Computed values

- ZrSiO$_4$ (C2): PBE+U mean atomic volume 16.6 Å3/atom; vs observed: ZrSiO4 (I41/amd): volume = 10.90 Å³/atom (diffraction)
- Mg2SnSiN4 (P21): SevenNet-0 (machine-learned potential) Debye temperature (elastic) 591.6 K
- Nb2WMo2 (C2/m), (001) surface, 8.2 Å film: LDA DOS within ~0.2 eV of E$_F$ 1.006 states/eV per atom
- CoPd (P$\bar{6}$m2), (11$\bar{2}$0) surface plane, 9.3 Å thick: GGA-PBEsol DOS within ~0.2 eV of E$_F$ 1.256 states/eV per atom, near-E$_F$ spin polarization -78.04 %, maximum site-projected spin moment 1.984 μ_B
- Al$_2$PAs (R3m), (11$\bar{2}$0) surface plane, 11.8 Å thick: GGA-PBEsol E$_{vac}$ − E$_{CBM}$ 4.51 eV
- Ni$_2$Cu$_2$N (P4/mmm), Al$_{Cu}$, doped with 12.5% aluminum: GGA-PBEsol (remark: doubtful) DOS within ~0.4 eV of E$_F$ 0.517 states/eV per atom
- Ti$_2$VN$_3$ (I4/mmm), (0 0 1) surface plane, 12.5 Å thick: r²SCAN DOS within ~0.2 eV of E$_F$ 0.511 states/eV per atom
- BN (P-6m2), under -3% of biaxial strain in the (0001) plane: HSE06@PBE theoretical largest eigenvalue gap in the neighborhood of the Fermi level 5.790 eV, theoretical energy separation between the highest filled and lowest empty states 5.790 eV; vs observed: unstrained BN (P-6m2): optical gap = 6.04 eV (deep-UV cryogenic micro-photoluminescence of the exciton)